MS2 run on Mg₂HfGa (P4/mmm, no. 123) finished: electronic density of states near the Fermi level (within about 0.2 eV) = 0.417 states/eV per atom, mean magnitude of the group velocity on the Fermi surface = 5.331 10⁵ m/s
PBEsol+DMFT run on IrCo5 (P-62m) finished: largest paramagnetic-state d-shell local moment at long times = 0.653 Bohr magnetons, largest instantaneous d-electron local moment = 1.599 Bohr magnetons, effective mass enhancement = 1.866
DD-PBE0 run on SbO₂IF₈ (P2₁/c, no. 14) finished: calculated band gap = 7.56 eV
PBEsol+DMFT run on CaCuO₂ (P4/mmm, no. 123) finished: largest paramagnetic-state d-shell local moment at long times = 0.218 Bohr magnetons, largest instantaneous d-electron local moment = 0.789 Bohr magnetons, effective mass enhancement = 1.978
HSE06 run on ordered LiBa₀.₅Sr₀.₂₅Ca₀.₂₅Bi (C2/m, no. 12) finished: calculated band gap = 0.79 eV
HSE06+D3 run on C₄H₆O₂ (Fdd2, no. 43), P = 8 GPa finished: maximum distance from H to its first-shell neighbors = 1.087 Å, volume change = -22.63 %
SevenNet-l3i5 (machine-learned potential) run on lithium zinc orthogermanate (I4̄2m, no. 121) finished: VRH shear modulus G = 42.74 GPa, modulus of elasticity (Hill average) = 110.7 GPa, second-order elastic constant C11 = 135.6 GPa, second-order elastic constant C12 = 91.99 GPa, second-order elastic constant C13 = 68.01 GPa, second-order elastic constant C33 = 104.1 GPa
PBEsol run on SrMg₂As₂O₈ (P3̄, no. 147) finished: static dielectric constant = 9.0
RPA@PBEsol run on TiAg₂Al (Fm3̄m, no. 225) (remark: doubtful: it includes the strain energy of another functional's geometry) finished: formation energy per atom = -0.10 eV atom⁻¹
LDA run on ordered Al₀.₇₅Ga₀.₂₅GeSe (R3̄m, no. 166) finished: cell volume per atom = 23.4 Å³ per atom
HSE06 run on MnGa₄ (Im3̄m, no. 229) (remark: not the ground state) finished: electronic density of states near the Fermi level (within about 0.2 eV) = 0.289 states/eV per atom, spin polarization around the Fermi energy = 41.43 %, highest spin moment of any atom = 1.827 Bohr magnetons [experiment: ordered moment 0.8 μB (cubic PtHg4 type, for Mn, 1.5 K, neutron powder diffraction)]
HSE06 run on MgTiIrGa (F4̄3m, no. 216) finished: cell volume per atom = 14.8 Å³ per atom